Compound; Symmetry; System; Method; Remark; Result; measured
Se2 V1; -; two-dimensional crystal; PBEsol; -; magnetic moment 0.32 μ_B/atom; -
TaVO5; I4mm; -; PET-MAD-S 1.6 (machine-learned potential); -; volume per atom 16.9 Å^3/atom; TaVO5 (Pnma): volume 16.19 Å³/atom (diffraction)
Cd1 S3 Zn2; #156; +0.8% equibiaxial strain in (0001); PET-OMat-S (machine-learned potential); -; volume per atom 22.4 Å^3/atom; -
Ca1 Fe4 Sb12; #204; -; PBEsol; -; magnetic moment 0.11 μ_B/atom; -
Au1 Sc1 Zn2; #225; -; PET-OMAD-S (machine-learned potential); -; volume per atom 15.7 Å^3/atom; -
Cd1 S1 Se1 Zn1; #25; -; PBEsol; -; volume per atom 23.4 Å^3/atom; -
CdZn3S2Te2; Cmm2; +1% biaxial strain in the (010) plane; HSE06@PBE; -; calculated bandgap 1.52 eV; -
Hf1 Si3 Ti2; #65; at p = 12 GPa; PBEsol; -; volume per atom 14.0 Å^3/atom; -
Mg6Zn2CN; P4/mmm; -1.6% biaxial strain in the (100) plane; PBE; -; "cell parameter along the c axis 8.571 angstrom; density 3.111 g/cm^3; mean nearest-neighbour distance 2.316 angstrom; shortest N nearest-neighbour distance 2.114 angstrom; first-shell N bond distance (max.) 2.201 angstrom; lattice strain Δd/d0 of the (100) planes 1.206 %"; -
CdCl2-type NiCl2; R-3m; +2% biaxial strain in the (0001) plane; LDA; -; volume per atom 18.2 Å^3/atom; unstrained NiCl2 (R-3m): volume 20.31 Å³/atom (diffraction)
Ba2 O6 Sc1 Ta1; #25; -2% equibiaxial strain in (010); MACE-MPA-0 (machine-learned potential); -; "E(ε) − E(0) 10.77 meV per atom; average in-plane stress (tensile positive) -6.347 GPa"; -
Al1 In1 N2; #6; -; PBEsol; -; volume per atom 10.5 Å^3/atom; -
Al1 Ga2 Sb3; #156; +2% equibiaxial strain in (101̄0); PET-MAD-S 1.6 (machine-learned potential); without LO-TO splitting; highest optical phonon frequency at Γ 316 1/cm; -
Ge1 Si2; #156; -1.6% equibiaxial strain in (112̄0); Tersoff (force field); without LO-TO splitting; highest optical phonon frequency at Γ 533 1/cm; -
GeF2; Pnma; -1.5% biaxial strain in the (001) plane; revPBE+D3(BJ); -; calculated direct band gap 4.418 eV; -
Ni4GeSi3; R3; -2.4% biaxial strain in the (0001) plane; PBE; -; lattice strain Δd/d0 of the (0001) planes 2.877 %; -
In8 S2 Se3 Te3; #6; -; SevenNet-l3i5+D3(BJ) (machine-learned potential); without LO-TO splitting; highest optical phonon frequency at Γ 258 1/cm; -
Ag1 Zr2; #139; -; WC; -; "D(E) averaged from about 0.2 eV below to about 0.2 eV above EF 0.657 states/eV per atom; average Fermi velocity 4.102 10⁵ m/s"; -
O7 Os2 Sb2; #227; -; WC; doubtful: the gap is so narrow that the bands may be crossed or inverted; calculated direct band gap 0.253 eV; -
As1 Ga1 In1 N1; #160; -; PBEsol; -; "cell length a 3.615 angstrom; cell parameter along the c axis 19.81 angstrom; density 6.075 g/cm^3; mean nearest-neighbour distance 2.238 angstrom; shortest In nearest-neighbour distance 2.169 angstrom; first-shell In bond distance (max.) 2.169 angstrom"; -
C4 Hf1 Nb2 Ta1; #187; -; PBEsol; -; D(E) averaged from about 0.2 eV below to about 0.2 eV above EF 0.314 states/eV per atom; -
Ge1 Si1; #187; -; PBEsol; without LO-TO splitting; highest optical phonon frequency at Γ 462 1/cm; Si0.5Ge0.5 (diamond-type random alloy, Fd-3m): highest zone-centre phonon 490 cm⁻¹ (film, 300 K, Raman scattering)
MnCoB; Pnma; on the lattice of MnCoP; PBEsol; -; "D(E) averaged from about 0.4 eV below to about 0.4 eV above EF 0.831 states/eV per atom; electron spin polarization in an energy window around EF -4.78 %; maximum spin magnetic moment on a single atom 3.046 Bohr magnetons"; -
Br3 Cl3 Cs2 Pb2; #115; -; PBEsol; -; electron effective mass m* 0.22 m_0; -
ZrSiO4; Cmmm; -; GW (G0W0 from LDA); -; calculated direct band gap 3.390 eV; -
KLaCd2O4; P4/mmm; +1% uniaxial strain along [100], other dimensions held; PBEsol; -; "mean nearest-neighbour distance 2.325 angstrom; shortest Cd nearest-neighbour distance 2.169 angstrom; first-shell Cd bond distance (max.) 2.191 angstrom"; -
Hf2 N3 Nb1; #164; in the unit cell of Hf₂ZrN₃; r2SCAN+rVV10; -; D(E) averaged from about 0.2 eV below to about 0.2 eV above EF 0.326 states/eV per atom; -
Ir7 Ni1; #12; +1.2% equibiaxial strain in (100); PBEsol; -; "cell length a 9.275 angstrom; lattice constant b 5.440 angstrom; cell parameter along the c axis 4.701 angstrom; density 20.90 g/cm^3; mean nearest-neighbour distance 2.681 angstrom; shortest Ir nearest-neighbour distance 2.677 angstrom"; -
Al1 Nb1 Ru1 Ti1; #216; at p = 7.5 GPa; MACE-MPA-0 (machine-learned potential); -; volume per atom 15.4 Å^3/atom; -
W3Ag2; Fmmm; -1.2% biaxial strain in the (100) plane; PET-MAD-S 1.6 (machine-learned potential); -; "E(ε) − E(0) 3.534 meV per atom; average in-plane stress (tensile positive) -2.884 GPa"; -
AgTaO3; Pm-3m; -3% biaxial strain in the (001) plane, other dimensions held; r2SCAN; doubtful; directional harmonic mean hole mass ⟨1/mh*⟩⁻¹ 0.899 m_0; -
SnSiO4; P21; -; MACE-MPA-0 (machine-learned potential); -; volume per atom 18.4 Å^3/atom; -